With r2SCAN meta-GGA, we obtain for rhombohedral Al₂GaIn₂N₅ (R-3m) an average volume per atom of 10.2 Å3/atom.
With r2SCAN+D4, we obtain for monoclinic BiSb₃Te₆ (Pm) a theoretical energy gap of 0.43 eV. When BiSb3Te6 (alloy, R-3m) is measured, the band gap is 0.17 eV (FTIR absorption edge).
With DFT (PBEsol), we obtain for MgPb3SnS5 (R3m) (-3.6% uniaxial strain along [0001], other dimensions held) (remark: without LO-TO splitting) a highest optical phonon frequency at Γ of 279 cm-1.
Calculations on LuNi2B2C (I4/mmm) (+1% uniaxial strain along [001]) with r2SCAN meta-GGA yield an intrinsic resistivity at 300 K of 46.7 μΩ-cm. In the lab, unstrained LuNi2B2C (I4/mmm) shows a resistivity of 36 μΩ cm (single crystal, 300 K, dc transport).
Calculations on orthorhombic ClF₃PdRb₂ (Amm2) with PET-MAD-S 1.6 (machine-learned potential) yield a bulk elastic modulus of 21 GPa.
With HSE06 hybrid DFT, we obtain for MgGeN2 (I-42d) (at 6 GPa) a theoretical energy gap of 4.24 eV. As measured, MgGeN2 (Pna21) has a band gap of 4.28 eV (film, optical transmittance).
Calculations on monoclinic As₂In₆P₃Sb (C2/m) with DFT (PBEsol) yield an average volume per atom of 22.2 Å3/atom.
Calculations on orthorhombic ordered Ba₀.₅Sr₀.₅O₂ (Cmmm) (+1% (100) biaxial strain) with r2SCAN+D4 yield an average volume per atom of 15.5 Å3/atom.